DFT results

VPt in P4/mmm | LDA | atomic volume 13.5 Å^3/atom; vs experiment: volume 14.08 Å³/atom (diffraction)
Cs3Au2I in Immm, No. 71, in the unit cell of Cs3Au2Br | HSE06 | calculated band gap 3.21 eV
CaPtZn2 in P4/mmm, No. 123 | optPBE-vdW | B0 66 GPa
MoPd4 in I4/m, No. 87, under biaxial strain of +3% in the (001) plane | GGA-PBEsol | atomic volume 14.8 Å^3/atom
ZnCdHg2SeS2Te in Pm | Stillinger-Weber (force field) | vt (polycrystal) 1.949 km/s | Debye temperature derived from elastic moduli 218.4 K
Ta2AgBr12 in P-1 | r2SCAN+D3(BJ) | electronic density of states near the Fermi level (within about 0.4 eV) 0.288 states/eV per atom
NaLiAu2Pb2Te4 in P2, No. 3, uniaxial strain ε = -3% along [100] | PET-OMat-S (machine-learned potential) | lowest ω_opt(Γ) (< 0 if imaginary) 24.49 cm⁻¹
chalcopyrite CuInS2 in I-42d | GGA-PBEsol | B0 76 GPa; vs experiment: bulk modulus 75 GPa
LiAu2BiCl6 in R-3, No. 148 | GGA-PBEsol | effective mass of electrons 0.55 m₀
La6As2PSb3 in C2/m, No. 12 | HSE12 | electronic density of states near the Fermi level (within about 0.4 eV) 0.071 states/eV per atom
TiMoS2Se2 in P-6m2 | LDA | elastic stiffness c33 65.35 GPa | elastic stiffness c44 10.70 GPa | νH 0.281
InB3P2Sb2 in P3m1, No. 156 | HSE06 | electronic density of states near the Fermi level (within about 0.2 eV) 0.069 states/eV per atom
Y4HfZrN6 in C2/m, No. 12 | r²SCAN | min. N–1NN distance 2.276 Å | first-shell N bond distance (max.) 2.486 Å
NbV2Au9 in P-3m1, No. 164 | r²SCAN | magnetic moment per atom 0.80 μB/atom
Hg5S2SeTe2 in R3m, No. 160 | GGA-PBEsol | lowest ω_opt(Γ) (< 0 if imaginary) 16.02 cm⁻¹
Al6P2As3Sb in P-4m2, No. 115 | PET-OMAD-S+D3(BJ) (machine-learned potential) (remark: without LO-TO splitting) | top zone-centre optical mode 446 cm⁻¹